DFT results

Task: estimate the r2SCAN result for monoclinic Cd24Zn7RuO32 (Cm).
Answer: bulk modulus 115 GPa

Q: What does r2SCAN give for orthorhombic LiLaPd2 (Pmmn)?
A: The bulk modulus is 68 GPa.

Q: What does r2SCAN+rVV10 give for orthorhombic YbBi2 (Cmcm)?
A: The bulk modulus is 49 GPa.

Q: What does r2SCAN+rVV10 give for cubic ordered CaTe0.75S0.25 (P-43m)?
A: The bulk modulus is 31 GPa.

Task: estimate the r2SCAN+rVV10 result for monoclinic La4Y11S22 (C2/m).
Answer: bulk modulus 77 GPa

Q: What does r2SCAN give for O3-NaVO2?
A: The bulk modulus is 128 GPa.

Q: What does r2SCAN give for L12 MgAg3 (Pm-3m)?
A: The bulk modulus is 88 GPa.

Task: estimate the r2SCAN+rVV10 result for tetragonal CuCdInSe3 (I-42d).
Answer: bulk modulus 61 GPa

Task: estimate the r2SCAN result for cubic NiMn2Se4 (Fd-3m).
Answer: bulk modulus 67 GPa

Q: What does r2SCAN give for orthorhombic Sc3O4Br (Cmcm)?
A: The bulk modulus is 138 GPa.

Task: estimate the r2SCAN+rVV10 result for cubic ordered Mg0.75Zn0.25S (P-43m).
Answer: bulk modulus 65 GPa

Q: What does r2SCAN give for monoclinic MgHf3N4 (C2/m)?
A: The bulk modulus is 246 GPa.

Task: estimate the r2SCAN result for cubic ErV2Al20 (Fd-3m).
Answer: bulk modulus 102 GPa

Q: What does r2SCAN give for cubic Ti3Ta3N (Fd-3m)?
A: The bulk modulus is 171 GPa.

Task: estimate the r2SCAN result for tetragonal ScZr12In3 (P4/mmm).
Answer: bulk modulus 94 GPa

Q: What does r2SCAN give for trigonal SrZrTeO6 (P312)?
A: The bulk modulus is 95 GPa.

Q: What does r2SCAN give for orthorhombic La3Zn3Si2 (Cmcm)?
A: The bulk modulus is 62 GPa.

Task: estimate the r2SCAN result for monoclinic Tl2Au2P2Se6 (C2/m).
Answer: bulk modulus 23 GPa

Q: What does r2SCAN give for orthorhombic Y2ScPt (Pnma)?
A: The bulk modulus is 61 GPa.

Task: estimate the PBEsol result for tetragonal Ti2Si (I4/mcm).
Answer: bulk modulus 149 GPa

Q: What does r2SCAN give for cubic ordered In0.25Al0.75As (P-43m)?
A: The bulk modulus is 71 GPa.

Task: estimate the r2SCAN+rVV10 result for Tl2Te3 (Cc).
Answer: bulk modulus 22 GPa

Q: What does r2SCAN+U+rVV10 give for O'3-NaNiO2 (C2/m)?
A: The bulk modulus is 132 GPa.
Measurements on it find a bulk modulus of 119.6 GPa (monoclinic Jahn-Teller distorted layered, 290 K, high-pressure neutron powder diffraction).

Q: What does r2SCAN give for K2Ca2IrO6 (C2/m)?
A: The bulk modulus is 62 GPa.

Q: What does r2SCAN give for triclinic Ag2WO4 (P-1)?
A: The bulk modulus is 61 GPa.

Task: estimate the r2SCAN result for monoclinic Co3Ir7 (C2/m).
Answer: bulk modulus 304 GPa

Task: estimate the r2SCAN+rVV10 result for orthorhombic ScTiP (Pnma).
Answer: bulk modulus 129 GPa

Q: What does r2SCAN+rVV10 give for trigonal ScPt2In2 (P-3m1)?
A: The bulk modulus is 132 GPa.

Task: estimate the r2SCAN result for Pr3GaO6 (Cmc21).
Answer: bulk modulus 133 GPa

Task: estimate the r2SCAN result for orthorhombic La4RhAu3 (Pmm2).
Answer: bulk modulus 71 GPa

Q: What does r2SCAN give for wolframite-type ScNbO4?
A: The bulk modulus is 180 GPa.

Q: What does r2SCAN give for orthorhombic KHo2CuSe4 (Cmcm)?
A: The bulk modulus is 50 GPa.